formula & space group & system & theory & calculated bandgap [eV] & lab value \\
\hline
CsHgScCl6 & P312 & - & HSE & 3.99 & - \\
Ga$_2$TeSe & P6$_3$mc & +1.6% biaxial strain parallel to (0001) & HSE06@PBE & 0.70 & GaTe0.5Se0.5 (alloy, monoclinic, C2/m): band gap = 1.8 eV (nanostructure, photoluminescence) \\
MnNi$_3$Y$_2$Ge$_4$ & P-4m2 & under biaxial strain of -2.4% in the (001) plane, other dimensions fixed & PBEsol+DMFT & 0.00 & - \\
C$_{10}$H$_4$F$_2$O$_2$Se & Pnma & - & HSE06+D3 & 4.23 & - \\
Sn$_8$Ge$_7$Si & P3m1 & +0.5% biaxial strain parallel to (11-20) & GGA-PBEsol & 0.00 & - \\
TaLi$_3$O$_4$ & Pmn2$_1$ & - & GGA-PBEsol & 5.20 & TaLi3O4 (alloy, Fm-3m): band gap = 4.65 eV \\
C$_4$H$_8$N$_2$O$_4$ & C2/m & - & HSE06+D3 & 4.43 & - \\
Al$_6$GaInFe$_8$ & Fmmm & without spin polarization & r²SCAN & 0.00 & - \\
SnO2 & I4/m & - & HSE & 3.61 & SnO2 (rutile, P42/mnm): band gap = 3.7 eV (0 K) \\
Sn$_3$Pb$_4$S$_7$ & Imm2 & under uniaxial strain of -1.5% in the [100] direction & AM05 & 0.00 & - \\
HgMg$_3$Se$_2$Te$_2$ & Amm2 & - & HSE & 1.68 & - \\
TaScBa$_2$O$_6$ & P4/mmm & under uniaxial strain of -0.5% in the [001] direction & PBE0 & 3.10 & unstrained TaScBa2O6 (Fm-3m): band gap = 4.66 eV (powder, diffuse reflectance) \\